DFT results

Crystal & Symmetry & Method & Remark & Result & measured \\
\hline
kesterite Cu2ZnGeS4 & I-4 & PBE0 & - & formation energy per atom -0.60 eV per atom & - \\
gamma-CsPbI3 & Pnma & PBE0 & - & formation energy per atom -1.16 eV per atom & formation enthalpy = -538.9 kJ/mol (solution calorimetry in DMSO) \\
bcc Cr & - & PBE0 & - & calculated E$_{gap}$ 0.41 eV & band gap = 0 eV (a metal, no gap) \\
tetragonal Ge$_{2}$Hf$_{3}$ & P4/mbm & rVV10 & - & lattice constant a 7.209 Å; unit cell dimension c 3.707 Å & a = 7.06, c = 3.72 Å (U3Si2 type) \\
zinc blende AlN & - & MS2 & - & lattice constant a 4.364 Å & a = 4.38 Å (zincblende, 298 K) \\
ferroelectric LiNbO3 & R3c & HSEsol & - & formation energy per atom -2.72 eV per atom & formation enthalpy = -1365.2 kJ/mol (hexagonal, 298 K) \\
D022 VAl3 & I4/mmm & RPBE & - & mean atomic volume 15.1 Å³/atom & - \\
AsCNb$_{2}$ MAX phase & P6$_{3}$/mmc & r2SCAN-L & the same as without the splitting, since it is a metal in r²SCAN-L & highest zone-center phonon frequency with LO-TO splitting 588 cm⁻¹ & - \\
B2 AlPd & Pm$\bar{3}$m & r2SCAN+D3 & - & formation energy per atom -0.90 eV per atom & AlPd (phase not stated): formation enthalpy = -180 kJ/mol, or -0.95 eV/atom \\
perovskite F$_{3}$KMg & - & vdW-DF2 & - & bulk modulus B$_{0}$ 71 GPa & bulk modulus = 75.1 GPa (adiabatic) \\
orthorhombic Bi$_{2}$I$_{4}$O$_{13}$ & P2$_{1}$2$_{1}$2$_{1}$ & DFT (PBEsol) & - & mean atomic volume 15.4 Å³/atom & volume = 15.62 Å³/atom (163 K, diffraction) \\
B2 IrLu & Pm$\bar{3}$m & HSE06 hybrid DFT & - & formation energy per atom -1.01 eV per atom & formation enthalpy = -171 kJ/mol (298 K, high temperature calorimetry) \\